Calculated properties

Compound; Space group; System; Theory; Remark; Result; measured
Pt2AuAg8 (100); #12; 7.0 Å film; r²SCAN; -; "avg. NN distance r_NN 2.734 angstrom; vertical distance between the film's topmost and bottommost nuclei 5.909 angstrom; smallest interatomic separation 2.691 angstrom"; -
Mg2Pd5Al; #55; -; optB88-vdW; -; near-Fermi-level density of states (DOS, window half-width ≈ 0.4 eV) 0.229 states/eV per atom; -
ZrTi2GeO8; Cm; neutral O vacancy (site 3 of 8), 36-atom cell, from the pure elements; GGA-PBEsol; -; energy of formation 4.9 eV; -
Y2Zr2N3; #12; -; HSE; -; E_form -1.6 eV/atom; -
Zr5TiPt4Ni2; Pm; -; GGA-PBEsol; -; "D_calc 11.14 g/cm3; avg. NN distance r_NN 2.672 angstrom; lattice constant a 5.296 angstrom; lattice parameter b 4.223 angstrom; c-axis lattice parameter 9.420 angstrom; β angle of the conventional unit cell 97.41 degrees"; -
MgSn2; #155; -; r²SCAN; doubtful; near-Fermi-level density of states (DOS, window half-width ≈ 0.4 eV) 0.414 states/eV per atom; -
NdScGe; I4/mmm; -; GGA-PBEsol; -; calculated E_g 0.0 eV; -
BaZnCr2O8; R-3; neutral Zn vacancy, 48-atom cell; r²SCAN; -; "average outward breathing displacement of the defect's nearest neighbours 0.143 angstrom; max. displacement of host atoms 0.154 angstrom"; -
Pd4Se; #114; -; MS0; doubtful: it includes the strain energy of another functional's geometry; E_form -0.2 eV/atom; -
C-type Y2O3; -; Pd_Y defect (site 1 of 2), 1 in 16; HSE; doubtful: it includes the strain energy of another functional's geometry; substitution energy 9.4 eV; -
TlSe-type In0.5Ga0.5Se; #140; -; GGA-PBEsol; -; near-Fermi-level density of states (DOS, window half-width ≈ 0.4 eV) 0.127 states/eV per atom; -
Rh3Si; #140; Al_Si defect, 1 in 8; HSE; -; substitution energy 0.3 eV; -
YFe2SiP; #107; Ni_Fe defect, 1 in 10; GGA-PBEsol; -; near-Fermi-level density of states (DOS, window half-width ≈ 0.4 eV) 0.599 states/eV per atom; -
ScZr3In3 (0001); #176; 12.2 Å film; r²SCAN+rVV10; -; E_surf 1.4 J m-2; -
Ga2SiS; I-42d; (110) surface, 7.8 Å film; r²SCAN+D3(BJ)-ATM; -; E_vac − E_CBM 4.1 eV; -
NaBaAgSnSe4; I-4; -; r²SCAN+SOC; -; E_form -1.1 eV/atom; -
MgCu3Zn2 (10-10); #194; 10.8 Å film; r²SCAN+D4; -; near-Fermi-level density of states (DOS, window half-width ≈ 0.2 eV) 0.347 states/eV per atom; -
SrPtTeO6; P312; (11-20) surface, 5.2 Å film; HISS; -; calculated E_g 2.5 eV; -
In4Al2B2Sb5As3; #44; -; r²SCAN; -; "D_calc 5.275 g/cm3; avg. NN distance r_NN 2.453 angstrom; lattice constant a 8.389 angstrom; lattice parameter b 8.464 angstrom; c-axis lattice parameter 12.13 angstrom; mean nearest-neighbor distance d_NN(As) 2.414 angstrom"; -
LaAgF4 (101); #123; 6.6 Å film; HSE; -; calculated minimum direct band gap 4.935 eV; -
RhTeBr; -; O_Br defect in a sheet, 1 in 12; GGA-PBEsol; -; E_vac − E_VBM 5.2 eV; -
Sr2SnO4; #138; vanadium incorporated on the Sn sublattice, 1 in 4; HSE; doubtful; calculated widest gap in the density of states around E_F 3.050 eV; undoped Sr2SnO4 (Cmce): optical gap = 4.6 eV (roughly, at an unstated temperature, by optical absorption)
Ba8Sr4O11N; #5; -; GGA-PBEsol; -; maximum local spin moment 0.775 μ_B; -
LiNbO3-type ZnGeO3; #161; Re_Ge defect, 1 in 8; GW (G0W0@r²SCAN); -; calculated electronic gap between occupied and empty levels 2.105 eV; -